{"compound": "CaIrO3-type Al2O3", "space_group": "Cmcm", "system": "at 6 GPa", "method": "HSE", "atomic volume [Å^3/atom]": 7.9, "observed": "Al2O3 (R-3c) at ambient pressure: volume = 8.53 Å³/atom (diffraction)"}
{"compound": "delafossite copper indium oxide", "space_group": "R-3m, #166", "method": "r2SCAN+rVV10", "atomic volume [Å^3/atom]": 13.5, "observed": "volume = 13.60 Å³/atom (diffraction)"}